Calculated properties

Calculations on CdHg<sub>4</sub>ZnS<sub>6</sub> (space group Cm) with DFT-HSE06 yield a cell parameter a of 7.136 Å, a lattice parameter b of 12.37 Å, a unit cell dimension c of 7.140 Å, a theoretical density of 6.552 g/cm³, an average nearest-neighbor distance ⟨d<sub>NN</sub>⟩ of 2.471 Å and a lattice angle β of the conventional cell of 109.4 degrees.
Calculations on a germanium atom occupying a bismuth lattice site (site 1 of 3) in Bi<sub>3</sub>InSe<sub>6</sub> (space group Cm) (1 out of 9) with HSE06+D3(BJ) (remark: doubtful) yield a theoretical widest gap in the density of states around E<sub>F</sub> of 0.486 eV, a net magnetic moment of the simulation cell (spin only) of 0.500 Bohr magnetons and a maximum local spin moment of 0.097 Bohr magnetons. When Bi1.5In0.5Se3 (alloy, R-3m) is measured, the band gap is 0.6 eV (film, optical).
With EAM (force field), we obtain for the (11-20) surface of CoCu2Al (space group R3m) (3.9 Å film) a γ<sub>surf</sub> of 1.72 J m-2.
With r²SCAN+rVV10+SOC, we obtain for TiW<sub>3</sub>(0001) surface (space group R-3m) (d<sub>slab</sub> = 5.5 Å) a DOS near E<sub>F</sub> (about ±0.2 eV) of 1.139 states/eV per atom.
With DFT-r2SCAN, we obtain for a silicon atom occupying an arsenic lattice site (site 2 of 2) in In<sub>4</sub>As<sub>3</sub>Sb (space group I-42m) (1 out of 12) an energy of substitution of 1.65 eV.
With vdW-DF-cx, we obtain for a neutral Nb vacancy in NbOCl2Br (space group C2) (30-atom cell) a net magnetic moment of the simulation cell (spin only) of 1 Bohr magnetons and a maximum local spin moment of 0.542 Bohr magnetons.
Calculations on CaPd4Zn2 (space group I4/mmm) with PET-OMAD-S (machine-learned potential) yield a ΔH<sub>f</sub> of -0.51 eV/atom.
With SevenNet-l3i5 (machine-learned potential), we obtain for a neutral Co-on-Ru antisite (next to 1 Co, 5 Ru and 8 Ti) in Ti3TaRu3Co (space group P4mm) (32-atom cell, from the pure elements) a ΔE<sub>f</sub> of 0.88 eV.
Calculations on a neutral tantalum-on-vanadium antisite defect (site 1 of 2) in TiTaV<sub>2</sub>O<sub>6</sub> (space group R3) (cell size N<sub>atoms</sub> = 40) with PBEsol+DMFT yield a maximum long-time d-shell magnetic moment in the paramagnetic phase of 2.534 Bohr magnetons and a largest instantaneous d-shell moment m<sub>inst</sub> of 2.735 Bohr magnetons.
With DFT-PBEsol, we obtain for Ge substituting for Sb in SbTeSe (space group C2/m) (1 in 12) an energy of substitution of 0.28 eV.
With DFT-HSE06, we obtain for a gallium atom occupying a tin lattice site in Hf<sub>6</sub>MnSn<sub>2</sub> (space group P-62m) (1 out of 6) (remark: doubtful) an energy of substitution of -0.01 eV.
With PET-OMat-S (machine-learned potential), we obtain for CrRh<sub>2</sub>(001) surface (space group I4/mmm) (d<sub>slab</sub> = 11.0 Å) a γ<sub>surf</sub> of 2.11 J m-2.
With DFT-HSE06, we obtain for Ga substituting for Cd in Ag2CdSiSe3Te (space group Cm) (1 in 4) (remark: doubtful: it includes the strain energy of another functional's geometry) an energy of substitution of 1.13 eV.
With HISS, we obtain for EuCuGa<sub>3</sub>(100) surface (space group I4mm) (d<sub>slab</sub> = 6.3 Å) (remark: not the ground state; doubtful: it includes the strain energy of another functional's geometry) a γ<sub>surf</sub> of 1.01 J m-2.
Calculations on a germanium atom occupying a carbon lattice site in rhombohedral silver fulminate (AgNCO) (1 out of 6) with r²SCAN+D3(BJ) yield a theoretical widest gap in the density of states around E<sub>F</sub> of 1.696 eV and a theoretical energy gap between occupied and unoccupied states of 1.696 eV.
With SevenNet-l3i5 (machine-learned potential), we obtain for a neutral Cl-on-N antisite in RbNiC2N2Cl (space group I4/mmm) (28-atom cell, from the pure elements) a ΔE<sub>f</sub> of 3.47 eV.
With DFT-PBEsol, we obtain for MgGaAs(100) surface (space group C2) (d<sub>slab</sub> = 11.1 Å) an IP of 4.47 eV.
With DFT-PBEsol, we obtain for MoNi<sub>8</sub> (space group I4/mmm) a mean atomic volume of 10.8 Å^3/atom.
With PBEsol+SOC, we obtain for Sr substituting for K (site 1 of 2) in K2TlAsCl6 (space group R3) (1 in 6) a net magnetic moment of the simulation cell (spin only) of 0.972 Bohr magnetons, a maximum local spin moment of 0.343 Bohr magnetons and a maximum magnitude of the site-projected orbital moment of 0.251 Bohr magnetons.
With DFT-r2SCAN, we obtain for Sr<sub>2</sub>Co<sub>2</sub>O<sub>5</sub> (space group Cm) a DOS near E<sub>F</sub> (about ±0.4 eV) of 0.290 states/eV per atom, a spin polarisation of the electronic states near the Fermi level of -16.54 % and a maximum local spin moment of 2.788 Bohr magnetons. In the lab, SrCoO2.5 (Ima2) shows an ordered moment of 3.12 μB (for Co, give or take 0.13, the larger of two, on the octahedral site, at 10 K, by neutron diffraction, on a powder).
With DFT-r2SCAN, we obtain for Sc<sub>6</sub>Hf<sub>3</sub>TiN<sub>8</sub> (space group Cm) a mean atomic volume of 12.7 Å^3/atom.
Calculations on a molybdenum atom occupying an aluminum lattice site in rhombohedral perovskite LAO (1 out of 8) with TM (remark: doubtful: it includes the strain energy of another functional's geometry) yield an energy of substitution of 5.23 eV.
With BEEF-vdW, we obtain for UNI (space group P4/nmm) a net magnetization of 0.67 μB/atom.
Calculations on Sr2AuBi (space group P4/mmm) with DFT-HSE06 yield a DOS near E<sub>F</sub> (about ±0.4 eV) of 0.263 states/eV per atom.
With DFT-PBEsol, we obtain for an antimony atom occupying a phosphorus lattice site in HfZrAsP (space group P6<sub>3</sub>mc) (1 out of 8) a DOS near E<sub>F</sub> (about ±0.4 eV) of 0.283 states/eV per atom.
With r²SCAN+D3(BJ), we obtain for neutral interstitial lanthanum in La<sub>2</sub>Te<sub>5</sub> (space group Cmcm) (28-site supercell, μ_La at the La-rich limit) (remark: doubtful: the cell, or its vacuum, may be too small for this result) a ΔE<sub>f</sub> of 1.69 eV.
With DFT-HSE06, we obtain for B<sub>4</sub>PAs<sub>2</sub>Sb(11-20) surface (space group R3m) (d<sub>slab</sub> = 6.8 Å) a theoretical band-gap energy of 1.08 eV.
Calculations on LiCNS(010) surface (space group Pnma) (d<sub>slab</sub> = 7.3 Å) with DFT-HSE06 (remark: doubtful: the cells may differ in a second way, such as a distortion that only some of them made, so their differences needn't come from the stated change) yield a theoretical E<sub>g</sub>^dir of 5.488 eV.
With DFT-PBEsol, we obtain for the (11-20) surface of InGaPSb (space group P3m1) (4.2 Å film) a γ<sub>surf</sub> of 0.29 J m-2.
Calculations on the (110) surface of TiMo8 (space group I4/mmm) (13.3 Å film) with rev-vdW-DF2 (remark: doubtful: it includes the strain energy of another functional's geometry) yield a γ<sub>surf</sub> of 3.16 J m-2.
Calculations on BaHg<sub>2</sub>(110) surface (space group Imma) (d<sub>slab</sub> = 4.3 Å) with DFT-HSE06 (remark: doubtful: it includes the strain energy of another functional's geometry) yield a γ<sub>surf</sub> of 0.46 J m-2.
With SCAN, we obtain for Ga<sub>2</sub>Al<sub>2</sub>BP<sub>5</sub> (space group Cm) an electron effective mass m* of 0.41 m₀.